Calculated properties

ScInN2 (space group P4/mmm, #123), under uniaxial strain of +1% in the [001] direction by SevenNet-0 (machine-learned potential) (remark: without LO-TO splitting) -> highest zone-center phonon frequency 429 cm⁻¹
Zn2HgTe3 (space group I-4m2, #119) by PET-OMat-S (machine-learned potential) (remark: without LO-TO splitting) -> highest zone-center phonon frequency 175 cm⁻¹
Li2HCl (space group P4/mbm) by PBE (remark: without LO-TO splitting) -> highest zone-center phonon frequency 889 cm⁻¹
Ge3Si3N8 (space group R3, #146) by PET-OMAD-S (machine-learned potential) (remark: without LO-TO splitting) -> highest zone-center phonon frequency 894 cm⁻¹
ZrSi2Ge3 (space group Cm) by PET-OMAD-S (machine-learned potential) (remark: without LO-TO splitting) -> highest zone-center phonon frequency 421 cm⁻¹
NbMo2 (space group P-3m1, #164), applied [1-100]–[0001] shear of +4.5% by PBE (remark: without LO-TO splitting) -> highest zone-center phonon frequency 239 cm⁻¹
WMo3S8 (space group P-6m2), -0.8% biaxial strain in the (0001) plane by GFN1-xTB (tight binding) (remark: doubtful: it relaxed to a cell whose proportions differ from the given one's by over 8%; without LO-TO splitting) -> highest zone-center phonon frequency 449 cm⁻¹
Ag10Cu2Sn3Sb (space group Pm, #6) by MACE-MPA-0 (machine-learned potential) (remark: without LO-TO splitting) -> highest zone-center phonon frequency 141 cm⁻¹
cubic CaTiO3 (space group Pm-3m) by PBEsol (remark: without LO-TO splitting) -> highest zone-center phonon frequency 588 cm⁻¹
MoVN2 (space group Pmm2, #25) by SevenNet-l3i5 (machine-learned potential) (remark: without LO-TO splitting) -> highest zone-center phonon frequency 625 cm⁻¹
TiMnS4 (space group P2_1/c, #14) by MACE-MPA-0 (machine-learned potential) (remark: without LO-TO splitting) -> highest zone-center phonon frequency 297 cm⁻¹
TiSi (space group Fm-3m, #225) by LDA (remark: without LO-TO splitting) -> highest zone-center phonon frequency 420 cm⁻¹
rocksalt MnS (space group Fm-3m, #225), at the lattice parameters of CdS by LDA (remark: without LO-TO splitting) -> highest zone-center phonon frequency 67 cm⁻¹ [lab value: unstrained MnS (rock salt, Fm-3m): highest zone-centre phonon = 185 cm⁻¹ (infrared reflectance)]
HfSn3O8 (space group Cmmm, #65) by PBE (remark: without LO-TO splitting) -> highest zone-center phonon frequency 729 cm⁻¹
AlGaN2 (space group P3m1, #156) by PBE (remark: without LO-TO splitting) -> highest zone-center phonon frequency 685 cm⁻¹
InAl3P2As2 (space group Pm), +1.6% biaxial strain in the (001) plane by PBE (remark: without LO-TO splitting) -> highest zone-center phonon frequency 379 cm⁻¹
MgPdGa6 (space group P4/mmm) by MACE-MPA-0 (machine-learned potential) (remark: without LO-TO splitting) -> highest zone-center phonon frequency 233 cm⁻¹
Mg3SSeTe (space group P3m1) by PET-OMat-S+D3(BJ) (machine-learned potential) (remark: without LO-TO splitting) -> highest zone-center phonon frequency 377 cm⁻¹
AlGaO3 (space group Cm, #8) by MACE-MPA-0+D3(BJ) (machine-learned potential) (remark: without LO-TO splitting) -> highest zone-center phonon frequency 768 cm⁻¹
alpha-GeTe by r²SCAN (remark: without LO-TO splitting) -> highest zone-center phonon frequency 157 cm⁻¹ [lab value: highest zone-centre phonon = 127 cm⁻¹ (rhombohedral ferroelectric, Raman scattering)]
NiSi (space group Pmmn), +2.4% uniaxial strain along [010] by PET-OMat-S (machine-learned potential) (remark: without LO-TO splitting) -> highest zone-center phonon frequency 406 cm⁻¹ [lab value: NiSi (Pnma): highest zone-centre phonon = 398 cm⁻¹ (film, Raman scattering at room temperature)]
In3AlAsSb3 (space group R3m, #160) by PET-OMat-S (machine-learned potential) (remark: without LO-TO splitting) -> highest zone-center phonon frequency 199 cm⁻¹
Co3Fe (space group Pm-3m, #221) by MACE-MPA-0 (machine-learned potential) (remark: without LO-TO splitting) -> highest zone-center phonon frequency 216 cm⁻¹
half-Heusler ScNiSb by r²SCAN (remark: without LO-TO splitting) -> highest zone-center phonon frequency 244 cm⁻¹